According to DFT-PBEsol, rhombohedral copper antimony disulfide (space group R3m, rhombohedral) (at 4 GPa) has a V/N of 20 A^3/atom. As measured, CuSbS2 (Pnma) at ambient pressure has a volume of 20.70 Å³/atom (diffraction).